Computed values

We ran LDA on the hafnium iron germanide HfFe2Ge (No. 225) and found that its bulk modulus is 236 GPa.

We ran PBEsol on intermetallic V7Ir (No. 139) and found that its bulk modulus is 229 GPa.

We ran r2SCAN on Tl2PdF3Cl (Amm2) and found that its bulk modulus is 24 GPa.

When Li2CP2 (No. 139) is calculated with MACE-MPA-0 (machine-learned potential) (remark: doubtful: it relaxed to a cell whose proportions differ from the given one's by over 8%), the bulk modulus is 21 GPa.

When the magnesium cadmium telluride MgCdTe2 (No. 38) is calculated with HSE06, the bulk modulus is 21 GPa.

When Sc4SSe5 (No. 12) is calculated with PET-OMAD-S (machine-learned potential), the bulk modulus is 44 GPa.

We ran PBEsol on ZrIr7 (Fm-3m) and found that its bulk modulus is 340 GPa.

We ran LDA on intermetallic YNiCu (No. 51) and found that its bulk modulus is 108 GPa.

When the francium nickel hydride Fr2NiH4 (No. 139) is calculated with r2SCAN, the bulk modulus is 13 GPa.

We ran MACE-MPA-0 (machine-learned potential) on ZFO (ZnFe2O4) (No. 141) (remark: doubtful) and found that its bulk modulus is 155 GPa. Experimentally, ZnFe2O4 (spinel, Fd-3m) has a bulk modulus of 178 GPa (powder, 298 K, isothermal, 3rd-order Birch-Murnaghan fit, K' free, high-pressure X-ray diffraction).

We ran optB88-vdW on the potassium iridium sulfide KIrS2 (No. 166) and found that its bulk modulus is 78 GPa.

When intermetallic V7Cu (No. 139) is calculated with PET-OMat-S (machine-learned potential), the bulk modulus is 167 GPa.

We ran MACE-MPA-0 (machine-learned potential) on intermetallic HfHgGa2 (No. 123) and found that its bulk modulus is 99 GPa.

When intermetallic Ti5Au7 (No. 12) is calculated with MACE-MPA-0 (machine-learned potential), the bulk modulus is 142 GPa.

When intermetallic IrCo2CuAl4 (No. 166) is calculated with MACE-MPA-0 (machine-learned potential), the bulk modulus is 183 GPa.

We ran SevenNet-l3i5 (machine-learned potential) on Sr3In2O5Te (No. 123) and found that its bulk modulus is 74 GPa.

We ran PET-OMat-S (machine-learned potential) on the sodium chromium fluoride NaCrF6 (No. 225) and found that its bulk modulus is 22 GPa.

We ran MACE-MPA-0 (machine-learned potential) on Mg2ZnCdSeTe3 (No. 6) and found that its bulk modulus is 38 GPa.

When chromium aluminum carbide MAX phase (No. 194) is calculated with PBEsol, the bulk modulus is 203 GPa. In the lab, Cr2AlC (P63/mmc) shows a bulk modulus of 166 GPa (compression in a diamond-anvil cell).

When WTiMo2O8 (Cm) is calculated with PET-OMat-S (machine-learned potential), the bulk modulus is 151 GPa.

When ferrous bromide (FeBr2) (No. 12) (fixed MnBr2 cell) is calculated with rVV10, the bulk modulus is 18 GPa. When unstrained FeBr2 (P-3m1) is measured, the bulk modulus is 21.7 GPa.

When intermetallic Ni8Al (No. 139) is calculated with EAM (force field), the bulk modulus is 156 GPa.

When YAuPb (P63/mmc) is calculated with HSE06, the bulk modulus is 74 GPa.

When intermetallic Fe3GaCd2 (No. 123) is calculated with r2SCAN, the bulk modulus is 114 GPa.

When Ir7Hg (Fm-3m) (on the lattice of Ir7In) is calculated with r2SCAN, the bulk modulus is 339 GPa.

When intermetallic AgCu8 (No. 148) is calculated with EAM (force field), the bulk modulus is 115 GPa.

We ran r2SCAN on ZrIr2Au (P4/mmm) (remark: doubtful) and found that its bulk modulus is 247 GPa.

When ErB2C (Pmma) is calculated with PET-OMat-S (machine-learned potential), the bulk modulus is 165 GPa.

When GaAlSb2 (Pmm2) is calculated with PET-OMAD-S+D3(BJ) (machine-learned potential), the bulk modulus is 55 GPa.

We ran SevenNet-l3i5 (machine-learned potential) on CdPb3SSe3 (Immm) (Imm2 order with 42% unlike pairs) and found that its bulk modulus is 35 GPa.

When the niobium cobalt boride NbCo2B4 (No. 71) (fixed CrCo2B4 cell) is calculated with r2SCAN, the bulk modulus is 465 GPa.

We ran PBEsol on MoCo2Pt (P4/mmm) and found that its bulk modulus is 292 GPa.